Calculated properties

NiAs-type MgTe [P63/mmc] by r2SCAN+SOC → calculated band gap 1.16 eV; vs experiment: MgTe (F-43m): band gap = 3.67 eV (2 K)
HfGaSi [Imma] by HISS → calculated band gap 0.00 eV
HfCu2BaS4 [I222, orthorhombic], -1.2% [100] uniaxial strain by DD-RSH-CAM → calculated band gap 3.07 eV
NiPtCo4 [P6/mmm, hexagonal], at a pressure of 12 GPa by HSE06 → calculated band gap 0.00 eV
BiAuCa2 [Immm, orthorhombic] by HSE06 (remark: doubtful: the k-points may have missed a band edge, or a crossing of bands) → calculated band gap 0.00 eV
NiIr5 [P4/mmm, tetragonal] by vdW-DF → calculated band gap 0.00 eV
MgScGaO4 [Imma] by HSE06 → calculated band gap 4.78 eV
HgZn2Te3 [C2] by HSE06 → calculated band gap 1.17 eV
In3AuTa4 [P4/mmm, tetragonal] by r²SCAN → calculated band gap 0.00 eV
Bi4SeTe5 [R-3m, rhombohedral], uniaxial ε_[1-100] = +1.6%, ε⊥ = 0 by rVV10 (remark: doubtful: the gap is so narrow that the bands may be crossed or inverted) → calculated band gap 0.13 eV
AlGa3As2Sb2 [Pmm2, orthorhombic], +1.6% biaxial strain parallel to (100), zero out-of-plane strain by HSE06 → calculated band gap 0.58 eV
In3GaSe2S2 [R3m], +1.5% uniaxial strain along [11-20] by DD-RSH-CAM+SOC → calculated band gap 1.64 eV